{"formula": "Nb2Mo3W3", "sg": "R-3m", "case": "2:2 superlattice", "xc": "DFT (r2SCAN)", "V/N [Å³/atom]": 16.3}
{"formula": "VSnSe2S2", "sg": "Pm", "case": "1:1 superlattice", "xc": "PBE+D3(BJ)", "V/N [Å³/atom]": 21.3}
{"formula": "Zr2Mo", "sg": "Fmmm", "xc": "DFT (PBE)", "V/N [Å³/atom]": 20.4}
{"formula": "In6AsPSb4", "sg": "P3m1", "case": "2 + 2 superlattice", "xc": "DFT (PBEsol)", "V/N [Å³/atom]": 32.0}
{"formula": "AuPd2", "sg": "P-3m1", "xc": "EAM (force field)", "V/N [Å³/atom]": 15.5}
{"formula": "AlGaPAs", "sg": "R3m", "case": "1 + 1 superlattice", "xc": "MACE-MPA-0 (machine-learned potential)", "V/N [Å³/atom]": 22.1}
{"formula": "HgZnSTe", "sg": "P3m1", "xc": "DFT (PBEsol)", "V/N [Å³/atom]": 26.6}
{"formula": "HfTiNb2N4", "sg": "P2/m", "xc": "SevenNet-0 (machine-learned potential)", "V/N [Å³/atom]": 10.9}
{"formula": "CoNiCu2Al4", "sg": "P4/mmm", "case": "1:1 superlattice", "xc": "DFT (PBE)", "V/N [Å³/atom]": 12.6}
{"formula": "PdPtGeSi", "sg": "Pm", "case": "1:1 superlattice", "xc": "PW91", "V/N [Å³/atom]": 16.2}
{"formula": "CoRuO3", "sg": "R3c", "xc": "WC", "remark": "not the ground state; doubtful", "V/N [Å³/atom]": 9.5}
{"formula": "Co2Ni2SiGe3", "sg": "P1", "case": "2 + 2 superlattice", "xc": "MACE-MPA-0 (machine-learned potential)", "V/N [Å³/atom]": 13.1}
{"formula": "FeCoPtNi", "sg": "P4/mmm", "xc": "DFT (PBE)", "V/N [Å³/atom]": 12.5}
{"formula": "PbSnSTe", "sg": "R3m", "xc": "optB88-vdW", "V/N [Å³/atom]": 31.4}
{"formula": "Nb2Mo2W2IrPt", "sg": "P1", "case": "4:4 superlattice", "xc": "PET-OMat-S (machine-learned potential)", "V/N [Å³/atom]": 16.3}
{"formula": "CaMg2Sb2", "sg": "P-3m1", "xc": "PET-OMat-S (machine-learned potential)", "V/N [Å³/atom]": 28.9, "measured": "volume = 28.51 Å³/atom (diffraction)"}
{"formula": "LiAlPBr", "sg": "P63mc", "xc": "MACE-MPA-0 (machine-learned potential)", "V/N [Å³/atom]": 26.0}
{"formula": "Ag3Au3InSn", "sg": "P-6m2", "case": "3 + 3 superlattice", "xc": "PET-OMAD-S (machine-learned potential)", "V/N [Å³/atom]": 18.1}
{"formula": "BaZnNF", "sg": "P4/nmm", "xc": "DFT (PBE)", "V/N [Å³/atom]": 16.6}
{"formula": "Ga4N2PAs", "sg": "Pm", "xc": "MACE-MPA-0 (machine-learned potential)", "V/N [Å³/atom]": 16.7}
{"formula": "LiGaO2", "sg": "P3m1", "xc": "SevenNet-0 (machine-learned potential)", "V/N [Å³/atom]": 11.2, "measured": "LiGaO2 (Pna21): volume = 10.75 Å³/atom (diffraction)"}
{"formula": "Co2Ni2GeSi3", "sg": "Pm", "xc": "SevenNet-0 (machine-learned potential)", "V/N [Å³/atom]": 12.3}
{"formula": "antiperovskite Li3OBr", "xc": "DFT-LDA", "V/N [Å³/atom]": 11.9, "measured": "volume = 13.35 Å³/atom (diffraction)"}
{"formula": "TiReS2Se2", "sg": "P3m1", "xc": "rev-vdW-DF2", "V/N [Å³/atom]": 19.6}